First-principles data

optB88-vdW run on Li₂AuGa [F4̄3m] finished: volume = 15 Å³ per atom; vs experiment: volume 14.81 Å³/atom (diffraction)